Within BLYP, Co2OS (P-6m2) (at 5 GPa) is found to have a lowest Γ-point phonon frequency excluding acoustic modes (imaginary reported as negative) of 137.3 cm-1. Within rev-vdW-DF2, BiTaTe4 (#187) is found to have a mean atomic volume of 30 Å^3/atom. Within WC, a two-dimensional structure of BiSbSc2Se4Te2 (isotropic in-plane strain of +1%) (remark: doubtful) is found to have an electron affinity (EA) of 3.2 eV. hafnium orthosilicate (#216) was studied in HSE06 hybrid DFT, where its calculated bandgap equals 6.4 eV. When HfSiO4 (amorphous) is measured, the band gap is 6.0 eV. Ca2CdH6 (#139) was studied in DFT (PBEsol) (remark: without LO-TO splitting), where its highest Γ-point phonon frequency equals 1376 cm-1. Ta6CN2 (P-31m) (P-31m order with 33% unlike pairs) was studied in rSCAN, where its electronic DOS in a window of about ±0.4 eV centered on the Fermi energy equals 0.293 states/eV per atom. Within MS2, γ-HMnO2 (#14) (at a pressure of 8 GPa) is found to have a magnetization M of 0.0 μ_B/atom. ordered TiSi0.5Ge0.5 (#10) (under uniaxial strain of -3.6% in the [100] direction) was studied in PET-OMat-S (machine-learned potential), where its total energy per atom referenced to zero strain equals 8.736 meV atom⁻¹ and its σ (uniaxial, tension positive) equals -5.400 GPa. Within PBE+D3(BJ), zinc germanium nitride (#187) is found to have a single-crystal elastic constant C44 of -1.72 GPa. Within SevenNet-0 (machine-learned potential), beta-BaZn2As2 (I4/mmm) is found to have a mean atomic volume of 24 Å^3/atom. When BaZn2As2 (Pnma) is measured, the volume is 23.19 Å³/atom (diffraction). Within HSE06@PBE, LiS3Ta (#161) is found to have a calculated bandgap of 1.9 eV. Within PET-MAD-S 1.6 (machine-learned potential), AsCa3F3 (#221) is found to have an enthalpy of formation of -2.8 eV atom⁻¹. Within DFT (PBEsol), K2TaBiO6 (Amm2) is found to have a density of 6.851 g/cc, an average nearest-neighbor distance of 2.154 Å, an a of 8.156 Å, a lattice parameter b of 5.787 Å, a unit cell dimension c of 5.795 Å and a mean distance between the bismuth site and the 6 closest atoms of 2.074 Å. Within PET-OMat-S (machine-learned potential), F2FeO2Sb (#15) is found to have a mean atomic volume of 14 Å^3/atom. Experiment gives F2FeO2Sb (C2/c) a volume of 13.15 Å³/atom (293 K, diffraction). GaAlO3 (R3c) (+1.6% uniaxial strain along [0001]) was studied in PBE0@PBE, where its calculated bandgap equals 6.3 eV. Experimentally, GaAlO3 (alloy, R-3c) has a band gap of 6.45 eV (film, XPS energy-loss onset). ordered Sc0.4In0.4Ga0.2N (#44) was studied in DFT (PBEsol), where its hole effective mass m_h* harmonically averaged over directions equals 0.480 mₑ. In2S3 (R-3c) was studied in DFT-LDA, where its calculated minimum direct band gap equals 0.559 eV. When In2S3 (β, I41/amd) is measured, the smallest direct gap is 2.03 eV (300 K, optical). AlIn2N3 (#164) (under uniaxial strain of +2.4% in the [11-20] direction) was studied in WC, where its CBM effective mass equals 0.13 mₑ. Within WC, tetragonal PTO (under biaxial strain of +1% in the (001) plane) is found to have a calculated bandgap of 1.7 eV. Within PET-OMAD-S (machine-learned potential), palmierite-type Ba3Nb2O8 (R-3m) is found to have a mean atomic volume of 17 Å^3/atom. Experiment gives it a volume of 17.29 Å³/atom (diffraction). sulvanite-type copper niobium sulfide was studied in r2SCAN meta-GGA, where its Hill shear modulus equals 26.07 GPa, its Young's modulus E in the Hill approximation equals 64.84 GPa, its single-crystal elastic constant C11 equals 97.13 GPa, its single-crystal elastic constant C12 equals 14.62 GPa and its single-crystal elastic constant C44 equals 19.01 GPa. Within PET-OMAD-S (machine-learned potential), NbO8RuW2 (#65) (under uniaxial strain of +4.5% in the [001] direction) is found to have a total energy per atom referenced to zero strain of 16.27 meV atom⁻¹ and a σ (uniaxial, tension positive) of 10.16 GPa. SnSi5C6 (P3m1) (-1.6% biaxial strain in the (0001) plane) was studied in PET-OMat-S (machine-learned potential), where its mean atomic volume equals 11 Å^3/atom. MnZn3 (Pm-3m) was studied in WC (remark: not the ground state), where its electronic DOS in a window of about ±0.2 eV centered on the Fermi energy equals 0.535 states/eV per atom, its mean magnitude of the group velocity on the Fermi surface equals 5.102 10⁵ m/s, its spin polarization around the Fermi energy equals -20.97 %, its Hill shear modulus equals 72.39 GPa, its Young's modulus E in the Hill approximation equals 183.2 GPa and its single-crystal elastic constant C11 equals 179.7 GPa. Cu2GaZn (#123) was studied in DFT (PBE), where its Debye temperature from elastic constants equals 255.6 K. Al2NP (Pmc21) was studied in r2SCAN meta-GGA, where its bulk modulus B_0 equals 134 GPa. Within WC, a sheet of BiSbTe3 (+1.5% biaxial strain in its plane) is found to have a hole effective mass m_h* harmonically averaged over directions of 0.636 mₑ. ordered Mg0.4Cd0.4Hg0.2Se (#156) ((11-20)-plane biaxial strain: +3%, cell clamped out of plane) was studied in MACE-MPA-0 (machine-learned potential), where its total energy per atom referenced to zero strain equals 14.27 meV atom⁻¹ and its average in-plane stress (tensile positive) equals 2.465 GPa. Cu2O (Pn-3m) (+0.8% biaxial strain in the (001) plane) was studied in DFT (PBEsol), where its mean atomic volume equals 13 Å^3/atom. When unstrained Cu2O (Pn-3m) is measured, the volume is 12.97 Å³/atom (diffraction). Within DFT (PBE), VMn3N (Pm-3m) is found to have a calculated bandgap of 0.0 eV. Within DFT (PBEsol), AlAuNi2Sb2 (#160) ((0001)-plane biaxial strain: -3.6%, cell clamped out of plane) is found to have an electronic DOS in a window of about ±0.2 eV centered on the Fermi energy of 0.356 states/eV per atom, a total energy per atom referenced to zero strain of 40.96 meV atom⁻¹ and an average in-plane stress (tensile positive) of -11.43 GPa. Within DFT (PBE), B3 aluminum arsenide is found to have a calculated minimum direct band gap of 1.754 eV. When it is measured, the smallest direct gap is 2.9 eV (300 K).